r2SCAN meta-GGA predicts that half-Heusler LiInSn [F-43m] has a reflectivity (450 nm) of 54 %, a reflectivity (550 nm) of 50 %, a reflectivity (633 nm) of 49 % and a reflectivity (650 nm) of 49 %.

r²SCAN+rVV10 predicts that orthorhombic SrSn4Te5 [Immm] has a main component V_zz of the EFG tensor at Sr of -2.57 ×10²¹ V/m², a η_Q(Sr) of 0.34, a Sr quadrupolar coupling constant C_Q (absolute value) of 19.0 MHz and a position of the highest-frequency peak in the strontium NQR spectrum of 3.13 MHz.

r2SCAN meta-GGA predicts that rhombohedral La6ReO12 [R-3] has a magnetic moment per atom of 0.05 Bohr magnetons per atom.

r²SCAN + spin-orbit coupling predicts that monoclinic Cs4YF7 [C2/m] has a spin-splitting energy ΔE (VB) of 0.00 meV, an α (VB spin splitting) of 0.00 eV Å, a conduction-band spin splitting Δ_c of 0.00 meV and a conduction-band spin-splitting coefficient α of 0.00 eV Å.

r²SCAN+rVV10 predicts that InSb2Se [P21/m] has a volume per atom of 28.6 Å^3/atom.

r²SCAN+rVV10 predicts that monoclinic La4SbAsTe2 [P2/m] has a partial DOS of La 5d states at E_F per eV and La atom of 0.67, a partial DOS of La 4f states at E_F per eV and La atom of 0.11, a partial DOS of Sb 5s states at E_F per eV and Sb atom of 0.002, a partial DOS of Sb 5p states at E_F per eV and Sb atom of 0.080, a partial DOS of As 4s states at E_F per eV and As atom of 0.002 and a partial DOS of As 4p states at E_F per eV and As atom of 0.056.

r2SCAN meta-GGA predicts that orthorhombic RhInGa2 [Cmcm] has a bulk modulus of 107 GPa.

r²SCAN+rVV10 predicts that Sr2CaAsN [Imma] has a ∂E_g/∂p of -3.3 meV/GPa, a theoretical band-gap deformation potential dE_g/d ln V of 0.19 eV, a theoretical direct band gap deformation potential ∂E_g,dir/∂ln V of 0.19 eV and a B of 57.5 GPa.

r2SCAN meta-GGA gives LiTaO3 [P4mm] an E_g (r2SCAN, no SOC) of 2.81 eV. Experimentally, LiTaO3 (R3c) has a band gap of 4.71 eV (UV absorption edge).

r2SCAN meta-GGA predicts that monoclinic Ag2Au6Sb [C2/m] has an occupation n_4d per Ag atom of 9.9, a band center ε_4d − E_F of occupied Ag states of -4.52 eV, an occupation n_5d per Au atom of 9.8, a band center ε_5d − E_F of occupied Au states of -4.30 eV, an occupation n_5s per Sb atom of 1.9 and a band center ε_5s − E_F of occupied Sb states of -9.29 eV.

r²SCAN+rVV10 predicts that hexagonal Y6RhSb2 [P-62m] has an occupation n_4d per Y atom of 2.1, a band center ε_4d − E_F of occupied Y states of -1.88 eV, an occupation n_4d per Rh atom of 8.3, a band center ε_4d − E_F of occupied Rh states of -2.61 eV, an occupation n_5s per Sb atom of 1.5 and a band center ε_5s − E_F of occupied Sb states of -9.91 eV.

HSE06 hybrid DFT predicts that LaBeTiN3 [P21/m] has a theoretical VBM–CBM gap of 1.08 eV.